DFT results

PBE predicts that NbCa3CAs2 [P-6m2] has a density ρ of 3.862 g cm⁻³, an average nearest-neighbor distance of 2.650 Å, an a of 3.709 Å, a cell length c of 13.54 Å and a mean bond length between the Nb site and its 3 nearest neighbours of 2.141 Å. PBE gives YTaO4 [Cmmm] a calculated energy gap of 2.77 eV. Experimentally, YTaO4 (phase not stated) has an optical gap of 5.1 eV (undoped, absorption and luminescence spectra). SCAN gives the Nb-Cu compound NbCu [R-3m] a D(E) averaged from about 0.2 eV below to about 0.2 eV above EF of 0.846 states/eV per atom and an average electron speed at the Fermi level of 5.625 10⁵ m/s. SevenNet-l3i5 (machine-learned potential) gives VGeGa [Fdd2] a volume per atom of 14.7 Å3/atom. r2SCAN gives ordered PbSnTe0.5S0.5Se [P4/mmm] (+0.75% biaxial strain parallel to (100)) a cell length c of 37.14 Å, a density ρ of 6.835 g cm⁻³, an average nearest-neighbor distance of 3.005 Å, a minimum first-shell distance around Pb of 2.885 Å, a longest Pb–X distance (X = first-shell neighbor) of 3.283 Å and a strain perpendicular to the (100) plane of -0.510 %. PBE predicts that the Fe-Co-Pt-Ni compound Fe5Co4Pt2Ni3 [P4mm] (uniaxially strained by +3% along [001], zero transverse strain) has an average nearest-neighbor distance of 2.486 Å, a minimum first-shell distance around Pt of 2.670 Å and a longest Pt–X distance (X = first-shell neighbor) of 3.100 Å. PBEsol predicts that aluminum gallium nitride (AlGa2N3) [P3m1] has a θD^el of 682.8 K. r2SCAN predicts that ZnPb2SeTe2 [P3m1] (3 GPa) has an a of 4.257 Å, a cell length c of 10.69 Å, a density ρ of 8.058 g cm⁻³, an average nearest-neighbor distance of 2.913 Å, a minimum first-shell distance around Pb of 2.940 Å and a longest Pb–X distance (X = first-shell neighbor) of 3.319 Å. PET-OMAD-S (machine-learned potential) predicts that beta-tin-type indium antimonide (-0.5% biaxial strain parallel to (001)) has an energy relative to the unstrained structure of 0.434 meV atom⁻¹ and a mean in-plane stress σ∥ (positive = tensile) of -0.526 GPa. PBE+D3(BJ) predicts that ordered InTe0.375Se0.375S0.25 [P3m1] (remark: doubtful: the gap is so narrow that the bands may be crossed or inverted) has a calculated energy gap of 0.09 eV. PET-MAD-S 1.6+D3(BJ) (machine-learned potential) predicts that K2SbNbO6 [P4/mmm] has a volume per atom of 12.5 Å3/atom. SevenNet-l3i5 (machine-learned potential) predicts that rutile tin dioxide (uniaxial strain ε = -1.5% along [100]) has a volume per atom of 12.6 Å3/atom. Measurements on unstrained SnO2 (P42/mnm) find a volume of 11.91 Å³/atom (diffraction). HSE06 gives ZrPN3 [Amm2] (keeping the TiPN3 lattice) a calculated energy gap of 1.82 eV. r2SCAN predicts that manganese silicon nitride [Pna2_1] (-1% biaxial strain parallel to (010)) has a volume per atom of 10.6 Å3/atom. As measured, unstrained MnSiN2 (Pna21) has a volume of 10.89 Å³/atom (diffraction). PBEsol gives Pd3Ge2 [P-6m2] a ΔHf of -0.34 eV atom⁻¹. rev-vdW-DF2 predicts that Al2Ge4O11 [P-1] has a calculated Eg^dir of 2.064 eV. PBE+D3(BJ) predicts that ordered In0.75Ga0.25Te [P3m1] has a volume per atom of 33.7 Å3/atom. PBE gives the Li-Ag-Sn compound Li3Ag3Sn2 [Pmm2] (-3% biaxial strain parallel to (001)) a D(E) averaged from about 0.2 eV below to about 0.2 eV above EF of 0.288 states/eV per atom, an energy relative to the unstrained structure of 9.997 meV atom⁻¹ and a mean in-plane stress σ∥ (positive = tensile) of -2.911 GPa. rSCAN gives tungsten a D(E) averaged from about 0.2 eV below to about 0.2 eV above EF of 0.402 states/eV per atom and an average electron speed at the Fermi level of 8.707 10⁵ m/s. r²SCAN+D3(BJ)-ATM predicts that Sn3ZnO4 [Fmm2] has a volume per atom of 16.9 Å3/atom. r²SCAN+SOC predicts that ordered NiAs0.5Sb0.5 [P-6m2] has a D(E) averaged from about 0.2 eV below to about 0.2 eV above EF of 0.447 states/eV per atom and an average electron speed at the Fermi level of 6.202 10⁵ m/s. PET-OMat-S (machine-learned potential) gives strontium titanate [R3m] a volume per atom of 12.4 Å3/atom. In the lab, SrTiO3 (Pm-3m) shows a volume of 11.91 Å³/atom (diffraction). LAK gives scandium aluminate [R3] (ordered, space group R3, 62% unlike pairs) (remark: doubtful) a reciprocal of the direction-averaged inverse hole effective mass of 1.422 mₑ. PBE gives titanium germanide (TiGe) [F-43m] (keeping the PbGe lattice) (remark: doubtful) a Voigt-Reuss-Hill Poisson ratio ν_VRH of 0.227.